First-principles data

compound, symmetry, system, functional, cell volume per atom [Å^3/atom], measured
TaNb4Mo, Cmmm, -2% uniaxial strain along [100], PET-OMAD-S (machine-learned potential), 17.0, -
Zn₆S₅Te, No. 8, -, Stillinger-Weber (force field), 21.4, -
Y₄AsS₃, No. 139, -, BEEF-vdW, 22.2, -
MgGaAlSeS₂Te, No. 1, -, AM05, 25.7, -
LaPdGa₅, No. 123, -, WC, 19.4, -
ScSbO₄, No. 65, -, PBEsol, 11.9, -
Ba6ZrTe3Se5, Fmm2, -, SG4, 37.9, -
wurtz-stannite Cu₂CdSiSe₄, -, +1% uniaxial strain along [100], HSE06, 22.8, -
SrCaGa, No. 129, -, AM05, 33.1, -
Ti3Mo3SnGe, R3, -, r2SCAN, 16.1, -
PdAl₂, No. 225, +2.4% biaxial strain in the (001) plane, optB88-vdW, 18.4, -
MgSnZn₂O₄, No. 25, -, PBEsol, 13.3, -
ordered Si₀.₅Ge₀.₅SSe, No. 164, -, r2SCAN+rVV10, 20.7, -
BaNb₂O₆, No. 12, -, r2SCAN, 15.7, BaNb2O6 (P21/c): volume 13.86 Å³/atom (diffraction)
LaRh₂NiB, No. 123, -, optB88-vdW, 15.1, -
YScAl2N4, C2/m, +3% biaxial strain in the (001) plane, PET-OMat-S+D3(BJ) (machine-learned potential), 10.9, -